Simulation summary

- MnSb₂Se₄ (C2/m), non-spin-polarized: rVV10 mean atomic volume 25.0 A^3/atom
- S₇Sn₄Te (R3m): HSE06@PBE calculated minimum direct energy gap 0.846 eV
- cobalt nickel silicide (Co₃NiSi₄) (R3): r²SCAN+rVV10 formation enthalpy -0.50 eV atom⁻¹
- InSb₃Se₂Te₄ (Cm), lattice parameters set to BiSb₃Se₂Te₄ values: PBE+D3(BJ) nearest-neighbor distance averaged over all atoms 2.943 Å, avg. NN distance at the In site (6 neighbors) 3.003 Å
- hafnium zirconium oxide (HfZr₃O₈) (Amm2), +1.5% biaxial strain parallel to (001): GGA-PBE (remark: doubtful) direction-averaged hole mass m_h (harmonic mean) 1.469 mₑ
- Mo₂S₃Se, 2D slab, uniaxial strain of -2.4% parallel to the shortest primitive vector: GLLB-SC calculated energy gap 2.47 eV
- CsCl-type LaAg (Pm-3m): r²SCAN incompressibility 55 GPa [measured: bulk modulus = 48.9 GPa (270 K, from measured elastic constants)]
- yttrium lutetium iron oxide (YLu₂Fe₃O₉) (Cmc2₁): PBE+U magnetic moment 0.00 μB/atom